Simulation summary

[r2SCAN+rVV10] BaTl3 (P63/mmc): heat of formation = -0.4 eV per atom
[r2SCAN] NiHg4 (Im-3m): volume = 22 Å^3/atom
[diffusion Monte Carlo on cohesion (with LDA's fixed nodes)] (C4H6O4)(CH4ON2) (C2/c): DMC cohesive energy = 4.56 eV per atom
[r2SCAN] ZrTi2O (Cmmm): modulus of rigidity (G) = 98 GPa, E = 242 GPa
[HSE06] TiSn2O4 (P42/mbc): magnetic moment per atom = 0.0 μ_B/atom
[r2SCAN] Cu2GeSe2S (Cmc21): volume = 20 Å^3/atom
[r2SCAN] TaVMo (Imma), (211) surface: vacuum work function = 4.2 eV
[diffusion Monte Carlo on cohesion (with LDA's fixed nodes, against r2SCAN)] MgB2C2 (Cmce): cohesive energy correction ΔE_coh from diffusion quantum Monte Carlo = -0.10 eV per atom
[r2SCAN] Zr2ReIn (Fm-3m): magnetic moment per atom = 0.0 μ_B/atom
[r2SCAN] ZrNbCu (P4/nmm): modulus of rigidity (G) = 48 GPa, E = 130 GPa
[r2SCAN] Ho3AlC3 (Pmma): modulus of rigidity (G) = 57.2 GPa, E = 142 GPa
[r2SCAN] Ca4Ni2RhC5 (C2/m): magnetic moment per atom = 0.0 μ_B/atom
[GW (G0W0 from HSE06)] scheelite SrWO4 (I41/a): computed bandgap energy = 7.4 eV
[the RPA on the volume (on r2SCAN's orbitals)] ε-titanium hydride: volume in the random-phase approximation = 7.15 Å^3/atom; vs observed: volume 7.25 Å³/atom (diffraction)
[r2SCAN+D4] (10-11) C6O3N6 surface (P63/m): IP = 7.6 eV
[HSE06] Ba3Sn2 (P43212): computed minimum direct band gap = 0.92 eV, computed E_g^SOC = 0.70 eV
[r2SCAN] NbVSnC (P-3m1): heat of formation = -0.4 eV per atom
[r2SCAN] CsSrH3 (Pm-3m): crystallographic density D_x = 3.22 g cm⁻³, energy relative to the most stable decomposition products = 23 meV per atom, cohesive energy = 2.38 eV per atom
[r2SCAN] (110) antiperovskite Sr3PN surface (Pm-3m) (remark: may be polar): surface energy = 1.3 J m⁻²
[r2SCAN] Sr2Ir5B4 (Fmmm): crystallographic density D_x = 12.33 g cm⁻³, cohesive energy = 6.46 eV per atom, DOS(E_F) = 0.375 per eV per atom
[r2SCAN] Sc3NiGe2 (Pnma): computed bandgap energy = 0.0 eV
[r2SCAN] MnNi3Ge2 (P63/mmc): volume = 12 Å^3/atom
[r2SCAN] Ag2BeSiS4 (I-4): modulus of rigidity (G) = 23 GPa, E = 64 GPa
[r2SCAN] Ca3LaAu4 (Im-3m): volume = 24 Å^3/atom